First-principles data

We ran DFT-PBE on Cr_W in a sheet of MoSe4W (25% Cr) (remark: doubtful) and found that its VBM depth below vacuum is 5.13 eV.
We ran PBEsol0 on the (100) surface of Ca4P2O (space group I4/mmm) (11.3 Å film) and found that its VBM depth below vacuum is 3.53 eV.
We ran DFT (r2SCAN) on the (110) tetragonal ClIRb2 surface (space group P4/mmm) (8.8 Å film) and found that its VBM depth below vacuum is 5.48 eV.
When the (010) monoclinic Al3GaN4 surface (space group Cm) (6.3 Å film) is calculated with HSE06@PBE, the VBM depth below vacuum is 6.76 eV.
We ran DFT-PBEsol on a (100) surface slab of Al2Cl3Ga2P3 (about 10 Å thick (on the ordered crystal's own axes), with Sb for the outermost P) and found that its VBM depth below vacuum is 5.08 eV.
We ran HSE06@PBE on the (010) ottemannite S3Sn2 surface (7.6 Å film) and found that its VBM depth below vacuum is 6.27 eV. Experimentally, S3Sn2 (Pnma) has an ionisation energy of 4.66 eV (single crystal, XPS valence band edge and secondary electron cutoff).
When a neutral O vacancy (site 3 of 3) in a sheet of H2Al2SO3 (32-atom cell) is calculated with vdW-DF-C09 (remark: doubtful), the VBM depth below vacuum is 3.07 eV.
We ran RPBE on the (010) monoclinic CGeSi2 surface (space group Cm) (8.5 Å film) and found that its VBM depth below vacuum is 4.73 eV.
We ran PBE+D4 on the (010) monoclinic C2KLaO6 surface (space group Cm) (10.4 Å film) and found that its VBM depth below vacuum is 6.21 eV.
We ran DFT-PBEsol on the (11-20) rhombohedral MgSb2Zr surface (space group R-3m) (4.0 Å film) and found that its VBM depth below vacuum is 5.10 eV.
When a two-dimensional (2D) nanosheet of orthorhombic ClCrO (space group Pmmn) (2 layers) is calculated with rev-vdW-DF2, the VBM depth below vacuum is 5.80 eV.
When the (001) tetragonal N5Sc4Y surface (space group I4/m) (6.8 Å film) is calculated with DFT (LDA), the VBM depth below vacuum is 3.77 eV.
When the (11-20) surface of 4H-ZnS (space group P63mc) (3.8 Å film) is calculated with HSE06@PBE, the VBM depth below vacuum is 7.04 eV. When ZnS (phase not stated) is measured, the ionisation energy is 7.6 eV.
When the (110) tetragonal Cl2KRb surface (space group P4/mmm) (9.8 Å film) is calculated with HSE06@PBE, the VBM depth below vacuum is 7.08 eV.
We ran PBEsol+D3 on Se_Te (site 1 of 3) in a sheet of BiS3Sb3Te3 (1 in 6) (remark: doubtful) and found that its VBM depth below vacuum is 5.07 eV.
When the (001) tetragonal Na4S4Sn surface (space group P-421c) (10.5 Å film) is calculated with HSE06@PBE, the VBM depth below vacuum is 6.64 eV.
We ran DFT (LDA) on a two-dimensional (2D) nanosheet of hexagonal S2W (space group P63/mmc) (2 layers) and found that its VBM depth below vacuum is 5.19 eV. In experiments on S2W (R3m), the ionisation energy is 5.74 eV (film, 1 layer).
When the (11-20) w-BN surface (3.8 Å film) is calculated with HSE06@PBE, the VBM depth below vacuum is 7.00 eV.
We ran optB86b-vdW on a two-dimensional (2D) nanosheet of Mo3S8W and found that its VBM depth below vacuum is 6.06 eV.
When the (100) tetragonal BaCuFTe surface (space group P4/nmm) (6.5 Å film) is calculated with DFT (LDA), the VBM depth below vacuum is 3.19 eV.
When the (110) tetragonal F2Zn surface (13.6 Å film) is calculated with DFT-PBE, the VBM depth below vacuum is 8.29 eV.
We ran HSE06@PBE on a two-dimensional (2D) nanosheet of 4H-S2Sn (space group P63mc) (3 layers) and found that its VBM depth below vacuum is 7.26 eV. In experiments on S2Sn (P-3m1), the ionisation energy is 6.44 eV (single crystal, 300 K, slight surface contamination, possible band bending, XPS).
When the (110) zinc-blende CSn surface (10.7 Å film, hydrogen-capped) is calculated with HSE06@PBE, the VBM depth below vacuum is 4.92 eV.
We ran rev-vdW-DF2 on a two-dimensional (2D) nanosheet of monoclinic GaIn3S4 (space group Cm) (1 layer) (remark: doubtful) and found that its VBM depth below vacuum is 6.60 eV.